Calculated properties

Task: estimate the HSEsol result for cotunnite-type PbBr2 (space group Pnma).
Answer: lattice constant a 7.984 Å, lattice parameter b 4.687 Å and lattice parameter c 9.647 Å
Measurements on PbBr2 (Pnma) find a = 8.068, b = 4.767, c = 9.466 Å (on the paper's own axes).

Q: What does PBE give for VCo₃ intermetallic (space group P6₃/mmc)?
A: The lattice constant a is 4.976 Å and the lattice parameter c is 12.127 Å.
In experiments on it, a = 5.032, c = 12.27 Å (diffraction).